## zircon-type ScPO4 (I41/amd, no. 141)
HSE06 results
calculated band-gap energy: 6.79 eV
expt.: band gap = 7.2 eV

## cubic Si3N4, +1.5% (001) biaxial strain
r2SCAN+D3(BJ) results
remark: doubtful
directionally averaged hole effective mass (harmonic mean): 0.763 mₑ

## ZrPbO3 (Pm-3m, no. 221)
LDA results
CBM effective mass: 0.27 mₑ

## Ti2PdAu (Pmm2), +0.75% uniaxial strain along [001]
PBE+SOC results
mean density of states in a window of roughly ±0.2 eV centred on EF: 1.143 states/eV per atom
average electron speed at the Fermi level: 2.575 10⁵ m/s

## WTaN2 (P3m1, no. 156), keeping the TaNbN2 lattice
PBE results
calculated band-gap energy: 0.00 eV

## VCuRbN2 (P-4m2, no. 115)
PBE results
mean density of states in a window of roughly ±0.2 eV centred on EF: 0.361 states/eV per atom
electron spin polarization in an energy window around EF: 73.87 %
highest spin magnetic moment among all atomic sites: 0.968 μB

## GaIn3P2As2 (Amm2, no. 38), at a pressure of 0.5 GPa
PBE+D3(BJ) results
calculated band-gap energy: 0.21 eV

## SnGeTe2 (Pmn21), at 4 GPa
r2SCAN+rVV10 results
D(EF): 0.066 states/eV per atom